Computed values

- hexagonal manganese palladium germanide (Mn6Pd6Ge5) (space group P-62m): DFT (r2SCAN) net spin moment 1.36 Bohr magnetons per atom
- PdPtBr4 (space group P-1): DFT (r2SCAN) net spin moment 0.00 Bohr magnetons per atom
- tetragonal Y2ScIn3 intermetallic (space group P4/mmm): DFT-PBE net spin moment 0.00 Bohr magnetons per atom
- trigonal CsAlSbCl7 (space group P3m1): DFT-PBE net spin moment 0.00 Bohr magnetons per atom
- trigonal sodium manganese tungsten bromide (NaMnWBr6) (space group P312): r²SCAN+U net spin moment 0.00 Bohr magnetons per atom
- hexagonal Ba5IrGa5 intermetallic (space group P-6m2): DFT (r2SCAN) net spin moment 0.00 Bohr magnetons per atom
- tetragonal thorium cobalt germanide (ThCoGe) (space group P4/nmm): DFT (r2SCAN) net spin moment 0.42 Bohr magnetons per atom
- monoclinic Eu2GeO4 (space group P21): DFT (r2SCAN) net spin moment 2.00 Bohr magnetons per atom
- trigonal manganese arsenide (Mn3As2) (space group P-3m1): r²SCAN+U net spin moment 0.00 Bohr magnetons per atom; vs observed: Mn3As2 (C2/m): net moment = 0.198 μB/atom (in a field of 10 kOe, at a low temperature, by magnetometry, on a powder)
- hexagonal thallium fluoride (TlF) (space group P63/m): r²SCAN+rVV10 net spin moment 0.00 Bohr magnetons per atom
- tetragonal Zr3Si2OS3 (space group P4/nmm): DFT-PBE net spin moment 0.00 Bohr magnetons per atom
- Cu3Mn3O8 (space group Imm2): r²SCAN+U net spin moment 0.57 Bohr magnetons per atom
- monoclinic calcium scandium titanium sulfide (CaSc2TiS6) (space group C2/m): r²SCAN+D3 net spin moment 0.00 Bohr magnetons per atom
- orthorhombic sodium lithium vanadium oxide (NaLi2VO4) (space group Pmn21): DFT-PBE net spin moment 0.00 Bohr magnetons per atom
- monoclinic sodium uranium titanium oxide (Na2UTiO6) (space group P21/c): DFT (r2SCAN) net spin moment 0.00 Bohr magnetons per atom
- rhombohedral lead bismuth zinc telluride (PbBi2ZnTe5) (space group R3m): r²SCAN+rVV10 net spin moment 0.00 Bohr magnetons per atom
- tetragonal CsCd2 intermetallic (space group I4/mmm): DFT (r2SCAN) net spin moment 0.00 Bohr magnetons per atom
- rhombohedral KBi(SO4)2 (space group R32): hybrid DFT (HSE06) net spin moment 0.00 Bohr magnetons per atom
- monoclinic HgNO3 (space group C2/m): r²SCAN+rVV10 net spin moment 0.00 Bohr magnetons per atom
- monoclinic sodium lithium magnesium nitride (NaLiMg2N2) (space group P21/m): DFT (r2SCAN) net spin moment 0.00 Bohr magnetons per atom
- orthorhombic Li2Mn2(SO4)3 (space group Fmm2): DFT (r2SCAN) net spin moment 0.00 Bohr magnetons per atom
- tetragonal rubidium sodium zirconium fluoride (RbNaZrF6) (space group P4/nmm): DFT-PBEsol net spin moment 0.00 Bohr magnetons per atom
- Mn3AsTe2 (space group R-3m): DFT (r2SCAN) net spin moment 0.67 Bohr magnetons per atom
- orthorhombic sodium manganese copper arsenide (NaMn2CuAs2) (space group Amm2): DFT (r2SCAN) net spin moment 0.00 Bohr magnetons per atom